First-principles data

crystal	space group	case	theory	remark	result	experiment
monoclinic Nb₂TiC₂	C2/c	-	HSE06	-	DOS within ~0.4 eV of EF 0.423 states/eV per atom	-
tetragonal NiPt₅Co₄	P4/mmm	-	GGA-PBEsol	-	DOS within ~0.4 eV of EF 1.200 states/eV per atom; spin polarisation in the vicinity of the Fermi level -47.58 %; highest spin magnetic moment among all atomic sites 1.902 Bohr magnetons	-
tetragonal NbSi₄C₅	I-4m2	neutral C vacancy (site 2 of 3), 50-atom host supercell	SCAN+rVV10	doubtful: the cells may differ in a second way, such as a distortion that only some of them made, so their differences needn't come from the stated change	DOS within ~0.4 eV of EF 0.272 states/eV per atom	-
monoclinic Ni₃Cr₃C₂N₂	Cm	-	BEEF-vdW	-	DOS within ~0.4 eV of EF 0.737 states/eV per atom; spin polarisation in the vicinity of the Fermi level 11.75 %; highest spin magnetic moment among all atomic sites 1.258 Bohr magnetons	-
HfSc8Ge3N3	P1	close pair	r²SCAN	-	DOS within ~0.4 eV of EF 0.583 states/eV per atom	-
monoclinic Al₂Ga₆N₅P₃	Cm	substitutional Si impurity at the P site (site 3 of 3), on 1 of 6 sublattice sites	HISS	-	DOS within ~0.4 eV of EF 0.042 states/eV per atom	-
Mo2Al	P-3m1	neutral Al vacancy, 27-atom cell	r²SCAN	-	DOS within ~0.4 eV of EF 0.497 states/eV per atom	-
tetragonal Mn₂YSi₂	I4/mmm	substitutional Ga impurity at the Si site, 25% Ga doping	AM05	-	DOS within ~0.4 eV of EF 0.696 states/eV per atom; spin polarisation in the vicinity of the Fermi level -14.73 %; total magnetic moment per cell 7.519 Bohr magnetons; highest spin magnetic moment among all atomic sites 1.967 Bohr magnetons	-
PdAuAg6	P-6m2	-	vdW-DF3-opt1	-	DOS within ~0.4 eV of EF 0.270 states/eV per atom	-
orthorhombic Rh₄RuV₃	Amm2	substitutional Ti impurity at the vanadium site (site 1 of 3), on 1 of 12 sublattice sites	HSE06	doubtful: the cells may be in different spin or electronic states, so their differences needn't come from the stated change	DOS within ~0.4 eV of EF 0.473 states/eV per atom; total magnetic moment per cell 14.28 Bohr magnetons	-
Ta5W6Mo	Immm	-	rev-vdW-DF2	-	DOS within ~0.4 eV of EF 0.605 states/eV per atom	-
Fe4Co3NiB4	Amm2	Ru substituting for Fe (site 2 of 3), 1 in 12	HSE06	doubtful: the cell isn't fully relaxed	DOS within ~0.4 eV of EF 0.264 states/eV per atom; spin polarisation in the vicinity of the Fermi level -8.58 %; total magnetic moment per cell 47.58 Bohr magnetons; highest spin magnetic moment among all atomic sites 3.115 Bohr magnetons	-
W2Mo	Cmmm	neutral Mo vacancy, 24-atom cell	GGA-PBEsol	-	DOS within ~0.4 eV of EF 0.566 states/eV per atom	-
monoclinic Pd₂WNbSi₂	P2₁/m	-	HSE06	-	DOS within ~0.4 eV of EF 0.318 states/eV per atom	-
tetragonal Mn₃N₂	I4/mmm	-	GGA-PBEsol	-	DOS within ~0.4 eV of EF 0.647 states/eV per atom; highest spin magnetic moment among all atomic sites 2.317 Bohr magnetons	ordered moment = 3.4 μB (for Mn, 11 K, neutron powder diffraction)
rhombohedral In₂Ni₂Mg₃	R-3m	-	AM05	-	DOS within ~0.4 eV of EF 0.366 states/eV per atom	-
perovskite FeCaO₃	Pnma	-	r²SCAN+SOC	-	DOS within ~0.4 eV of EF 0.176 states/eV per atom; highest spin magnetic moment among all atomic sites 3.333 Bohr magnetons; max. abs. orbital moment on a single atom 0.014 Bohr magnetons	ordered moment = 3.5 μB (for Fe, the larger of two Fe moments, in a spiral model, at 15 K, by neutron diffraction, on a powder)
Nb3WVC5	R3m	-	r²SCAN	-	DOS within ~0.4 eV of EF 0.449 states/eV per atom	-
monoclinic RuK₂Br₆	C2/m	neutral interstitial H, 36-atom host supercell	GGA-PBEsol	-	DOS within ~0.4 eV of EF 0.461 states/eV per atom; spin polarisation in the vicinity of the Fermi level -71.00 %; total magnetic moment per cell 7 Bohr magnetons; highest spin magnetic moment among all atomic sites 1.248 Bohr magnetons	-
A15 AuV₃	-	substitutional Sb impurity at the Au site, 25% Sb doping	LDA	-	DOS within ~0.4 eV of EF 1.226 states/eV per atom	-
rhombohedral RhSrBaGe	R3m	neutral interstitial N, 28-atom host supercell	HSE06	-	DOS within ~0.4 eV of EF 0.739 states/eV per atom	-
bct Pa	-	Zr at a substitutional site, on 1 of 32 sublattice sites	GAM	-	DOS within ~0.4 eV of EF 2.743 states/eV per atom	-
monoclinic Al₄Mo	Cm	substitutional Ga impurity at the Al site (site 6 of 7), on 1 of 24 sublattice sites	HSE06	-	DOS within ~0.4 eV of EF 0.254 states/eV per atom	-
orthorhombic Cu₃BaO₄	Cmmm	substitutional Rb impurity at the Ba site, on 1 of 4 sublattice sites	GGA-PBEsol	doubtful: the moment doesn't fit the electron count, so bands are partly filled on this k-mesh	DOS within ~0.4 eV of EF 0.333 states/eV per atom; spin polarisation in the vicinity of the Fermi level 7.75 %; total magnetic moment per cell 1.71 Bohr magnetons; highest spin magnetic moment among all atomic sites 0.225 Bohr magnetons	-
rhombohedral Pd₂Y₃	R-3	neutral interstitial H, 30-atom host supercell	r²SCAN	-	DOS within ~0.4 eV of EF 0.898 states/eV per atom	-
hexagonal Ru₁₂Mo₃W	P-6m2	neutral W antisite on the Ru site (next to 2 Mo, 8 Ru and 2 W), 48-atom host supercell	HSE06	-	DOS within ~0.4 eV of EF 0.761 states/eV per atom	-
La2PdGe2	C2/m	neutral Ge-on-Pd antisite, 30-atom cell	r²SCAN	-	DOS within ~0.4 eV of EF 0.542 states/eV per atom	-
tetragonal Cr₃Ti₄N₇	I4mm	substitutional Pb impurity at the Ti site (site 2 of 4), 12.5% Pb doping	GGA-PBEsol	not the ground state	DOS within ~0.4 eV of EF 0.565 states/eV per atom; spin polarisation in the vicinity of the Fermi level 35.71 %; total magnetic moment per cell 13.9 Bohr magnetons; highest spin magnetic moment among all atomic sites 2.079 Bohr magnetons	-
tetragonal ZnMg₃Ba₄	P4/mmm	-	HSE06	-	DOS within ~0.4 eV of EF 0.799 states/eV per atom	-
tetragonal Hf₃Te₂	I4/mmm	substitutional Fe impurity at the Hf site (13-fold site), on 1 of 15 sublattice sites	r²SCAN+rVV10	doubtful	DOS within ~0.4 eV of EF 0.506 states/eV per atom; total magnetic moment per cell 2.51 Bohr magnetons; highest spin magnetic moment among all atomic sites 3.038 Bohr magnetons	-
Heusler AlRu₂Nb	-	-	MS0	-	DOS within ~0.4 eV of EF 0.063 states/eV per atom	-
trigonal In₃Pd₂	P-3m1	substitutional Mn impurity at the Pd site, on 1 of 12 sublattice sites	r²SCAN+rVV10	doubtful	DOS within ~0.4 eV of EF 0.307 states/eV per atom; spin polarisation in the vicinity of the Fermi level -4.42 %	-